Calculated properties

In the lab, Ca2N (R-3m) shows a work function of 3.5 eV (photoemission). The (112̄0) surface of rhombohedral calcium subnitride [R3̄m, no. 166] (5.3 Å film) was studied in DFT (PBEsol), where its vacuum work function equals 2.43 eV. Within r2SCAN+D3(BJ), a 2D sheet of monoclinic Nb₂PdS₆ [C2/m, no. 12] (2 layers) is found to have a vacuum work function of 5.70 eV. Within DFT-LDA, a sheet of VS2 [P-3m1] (1 layer) is found to have a vacuum work function of 5.67 eV. The (100) surface of CoPtGeSi [Pmn21] (7.0 Å film) was studied in DFT (PBEsol), where its vacuum work function equals 4.80 eV.